Within r²SCAN, NaCdSi (space group P4/nmm) is found to have a computed band gap of 0.00 eV.

Within PBEsol+U, TiVO4 (space group Pmc21) (+1.5% biaxial strain in the (001) plane) is found to have a net magnetic moment μ of 0.17 Bohr magnetons per atom.

Within r²SCAN, PdNi6 (space group C2/m) is found to have a net magnetic moment μ of 0.68 Bohr magnetons per atom.

Within r2SCAN-L, Ta2B (space group I4/mcm) (-1.5% uniaxial strain along [100]) is found to have an electronic density of states near the Fermi level (within about 0.2 eV) of 0.456 states/eV per atom.

Within r2SCAN+rVV10, C7H10O5 (space group P1) (remark: doubtful) is found to have a CBM effective mass of 4.81 m_0.

Within r2SCAN+rVV10, BaO4 (space group P2/m) is found to have a R at 589 nm of 57.31 %, a refractive index n (λ = 589 nm) of 0.193, an imaginary part of the refractive index at 589 nm of 0.620, a refractive index n (λ = 193 nm) of 1.730 and an imaginary part of the refractive index at 193 nm of 0.520.

V3Ni4 (space group I4/mmm) was studied in MACE-MPA-0 (machine-learned potential), where its average volume per atom equals 12.0 Å^3/atom.

rock-salt YTe (space group Fm-3m) was studied in GGA-PBEsol, where its electronic density of states near the Fermi level (within about 0.2 eV) equals 0.552 states/eV per atom and its avg. Fermi velocity vF equals 8.157 10⁵ m/s.

Within BEEF-vdW, Ti3MoRh2 (space group P-3m1) is found to have a computed band gap of 0.00 eV.

half-Heusler TiPtGe (-0.75% uniaxial strain along [110]) was studied in r²SCAN, where its average volume per atom equals 17.5 Å^3/atom.

When C28H26N4S4 (P-1) at ambient pressure is measured, the volume is 10.55 Å³/atom (133 K, diffraction). Within DFT-LDA, C28H26N4S4 (space group P-1) (at 4.5 GPa) is found to have an average volume per atom of 7.9 Å^3/atom.

Ag2InGaS4 (space group P-3m1) was studied in GGA-PBEsol, where its elastic modulus C33 equals 241.4 GPa, its elastic modulus C44 equals 1.55 GPa and its Hill-averaged Poisson ratio equals 0.406.

Al2BP2As (space group I-4m2) was studied in GGA-PBEsol, where its elastic modulus C33 equals 184.6 GPa, its elastic modulus C44 equals 60.13 GPa, its Hill-averaged Poisson ratio equals 0.268, its hardness (Vickers, empirical estimate) equals 8.055 GPa, its longitudinal sound speed in the polycrystalline material equals 7.364 km s⁻¹ and its S-wave velocity of the polycrystalline material equals 4.144 km s⁻¹.

Within GGA-PBEsol, Mg2Ir2Ga3 (space group C2/m) (-1.2% biaxial strain in the (001) plane) (remark: doubtful) is found to have an elastic strain energy of 2.277 meV atom⁻¹.

Mg4NiPd2Ag (space group R-3m) was studied in r²SCAN, where its R at 589 nm equals 69.30 %, its refractive index n (λ = 589 nm) equals 1.367, its imaginary part of the refractive index at 589 nm equals 3.494, its refractive index n (λ = 193 nm) equals 0.984 and its imaginary part of the refractive index at 193 nm equals 1.312.

Within r²SCAN, Mg2C3 (space group Pnnm) (+2% biaxial strain in the (001) plane) is found to have a CBM effective mass of 0.46 m_0.

Within MACE-MPA-0 (machine-learned potential), TiZn2Al5 (space group C2/m) (+2% biaxial strain in the (010) plane, other dimensions held) (remark: doubtful) is found to have an elastic strain energy of 6.734 meV atom⁻¹ and a ⟨σ∥⟩ (tension positive) of 3.305 GPa.

Within r2SCAN+rVV10, C8H26B2N4 (space group P-1) is found to have a computed lowest direct bandgap of 4.540 eV.

Within r2SCAN+D4, Al2InGaSe2S2 (space group Cm) (Cm order with 67% unlike pairs) (remark: doubtful: it includes the strain energy of another functional's geometry) is found to have a total energy minus that of the Cm configuration in which 0% of pairs are unlike of -8.240 meV atom⁻¹.

Within PET-OMat-S (machine-learned potential), ZnIn2SnAs4 (space group I-42m) is found to have an elastic modulus C44 of 35.25 GPa, a Hill-averaged Poisson ratio of 0.277, a longitudinal sound speed in the polycrystalline material of 4.014 km s⁻¹, a S-wave velocity of the polycrystalline material of 2.229 km s⁻¹ and a Debye temperature ΘD from the average sound velocity of 243.4 K.

Within DFT-LDA, Hf3SnS5Se3 (space group P3m1) is found to have a CBM effective mass of 0.49 m_0.

CH7Ga3O (space group P-1) was studied in DFT-LDA (remark: doubtful: it includes the strain energy of another functional's geometry), where its ΔEf equals 0.12 eV atom⁻¹.

Within r2SCAN-L, alpha-Al4SiC4 (-1% biaxial strain in the (0001) plane) is found to have a CBM effective mass of 0.34 m_0.

TaCu (space group Pm-3m) was studied in WC (remark: doubtful), where its avg. Fermi velocity vF equals 3.455 10⁵ m/s.

Sc3TaCo4 (space group P4/mmm) was studied in GGA-PBEsol, where its average volume per atom equals 14.4 Å^3/atom.

Rb2PdO2 (space group Immm) was studied in DFT-LDA, where its S-wave velocity of the polycrystalline material equals 2.272 km s⁻¹ and its Debye temperature ΘD from the average sound velocity equals 295.7 K.

Within GGA-PBEsol, Gd3InO (space group Pm-3m) is found to have a ΔEf of -1.52 eV atom⁻¹.

Within r²SCAN, Al3Ag2Cu2 (space group I4mm) is found to have an average volume per atom of 14.8 Å^3/atom.

Within GGA-PBEsol, Cd3Mg3SSe5 (space group P3m1) is found to have a lowest zone-center optical phonon frequency (negative if imaginary) of 22.26 1/cm.

Ga4TeSe3 (space group R3m) was studied in rev-vdW-DF2, where its directional harmonic mean hole mass ⟨1/mh*⟩⁻¹ equals 0.172 m_0 and its energy per atom referenced to the Pm atomic arrangement equals -3.929 meV atom⁻¹.

Within MACE-MPA-0 (machine-learned potential), MoRu6Co (space group Cmm2) (+1.6% uniaxial strain along [010]) is found to have an average volume per atom of 13.9 Å^3/atom.

Within r2SCAN+D3(BJ)-ATM, Y5OSe4 (space group I4/m) is found to have an average volume per atom of 21.7 Å^3/atom.